Calculated properties

According to GGA-PBE, Gd3BO6 in Cmc21, orthorhombic has a density of 7.39 g/cm³, an energy above competing phases of 78 meV/atom and a cohesive energy of 6.79 eV/atom.
According to r²SCAN, UOs3Si2 in P6/mmm has a volume of 16.2 Å³ per atom.
According to the RPA on formation and cohesion (on PBEsol's orbitals), LaPdAs in P63/mmc has a formation energy by the RPA of -1.31 eV per atom.
At the GGA-PBE level, BaBeSiO4 in P63, hexagonal shows a magnetic moment of 0.00 μB per atom.
At the r2SCAN+rVV10 level, Pb2PtTeO6 in R3 shows a formation energy of -0.96 eV per atom.
According to r2SCAN+rVV10, NaBiHf2O6 in R3, rhombohedral has a density of 8.59 g/cm³, an energy above competing phases of 25 meV/atom and a cohesive energy of 6.33 eV/atom.
According to PBEsol+U+V, LaVOS2 in Pnma, orthorhombic (element: V) has a mean U by linear response of 5.79 eV, a mean V to the ligands by linear response of 0.54 eV and a d share of the valence-band top by PBEsol+U+V of 1 %.
According to the RPA on formation and cohesion (on PBEsol's orbitals), pyrite-type PtSb2 in Pa-3 has a formation energy by the RPA of -0.54 eV per atom. In the lab, it shows a formation enthalpy of -159.6 kJ/mol, or -0.5514 eV/atom (powder, high-temperature direct synthesis calorimetry).
According to r²SCAN, BeNi3S4 in P-4m2 (remark: the magnetic order is undecided) has a magnetic moment of 0.00 μB per atom.
At the r²SCAN level, Ta2WB2P2 in P63/mmc, hexagonal shows a volume of 12.4 Å³ per atom.
According to r²SCAN, VCoB4 in P6/mmm has a calculated band gap of 0.00 eV.
According to HSE, FeF4 (iron tetrafluoride) in P-421m, tetragonal has a narrowing of the HSE06 gap on aligning the spins of 0.11 eV and a HSE06 gap with parallel spins of 3.43 eV.
At the r2SCAN+D4 level, H4P2O3 in C2 shows a magnetic moment of 0.00 μB per atom.
At the r2SCAN+rVV10 level, CsKGe2I6 in R3, rhombohedral shows a volume of 41.8 Å³ per atom.
According to r2SCAN+U fit to orders, Monte Carlo, K2ScCrO4 in R-3m, rhombohedral (transition: Curie) has a Curie temperature by the fit to orders of 26 K.
According to r²SCAN, Mg3Pd in Cmcm has a formation energy of -0.39 eV per atom.